DFT results

rhombohedral AlBNAs (R3m) (uniaxial [0001] strain of -2%) was studied in DFT-PBEsol, where its V/N equals 12 A^3/atom.

ZrTiC (R3m) was studied in DFT (LDA), where its V/N equals 14 A^3/atom.

Within DFT-PBE, B3 BeS (uniaxial [111] strain of -1.5%) is found to have a V/N of 14 A^3/atom.

body-centered cubic V was studied in SCAN, where its V/N equals 13 A^3/atom. Experimentally, V (Im-3m) has a volume of 13.82 Å³/atom (diffraction).

Within DFT-PBEsol, half-Heusler NiTiGe is found to have a V/N of 15 A^3/atom.

ScRh3B (Pm-3m) was studied in DFT-PBEsol, where its V/N equals 14 A^3/atom. In the lab, ScRh3B (Pm-3m) shows a volume of 13.56 Å³/atom (diffraction).

Within DFT-PBEsol, zinc-blende CdS (F-43m) (+2.25% biaxial strain in the (110) plane) is found to have a V/N of 25 A^3/atom. In experiments on unstrained CdS (F-43m), the volume is 24.81 Å³/atom (diffraction).

rhombohedral NbVCN (R3m) was studied in PET-OMat-S (machine-learned potential), where its V/N equals 10 A^3/atom.

Within DFT-PBE, L12 Al$_3$Sc is found to have a V/N of 17 A^3/atom.

Within LAK, A-La$_2$O$_3$ (uniaxial [0001] strain of -3.6%) is found to have a V/N of 17 A^3/atom. In experiments on unstrained La2O3 (Ia-3), the volume is 18.62 Å³/atom (diffraction).

In3P2As (P3m1) was studied in DFT-PBEsol, where its V/N equals 26 A^3/atom.

tetragonal HgCdS$_2$ (P$\bar{4}$m2) was studied in PET-OMAD-S (machine-learned potential), where its V/N equals 25 A^3/atom.

antiperovskite AlTi$_3$C was studied in DFT-PBEsol, where its V/N equals 14 A^3/atom.

D022 Al$_3$Ta was studied in EAM (force field), where its V/N equals 17 A^3/atom. In experiments on it, the volume is 15.75 Å³/atom (293 K, diffraction).

Within PET-OMAD-S (machine-learned potential), alpha-Ta2C (P-3m1) (at 6 GPa) is found to have a V/N of 13 A^3/atom. Measurements on Ta2C (P-3m1) at ambient pressure find a volume of 13.77 Å³/atom (293 K, diffraction).

Within PET-OMAD-S (machine-learned potential), A7 Sb is found to have a V/N of 30 A^3/atom. Experimentally, Sb (R-3m) has a volume of 30.21 Å³/atom (299 K, diffraction).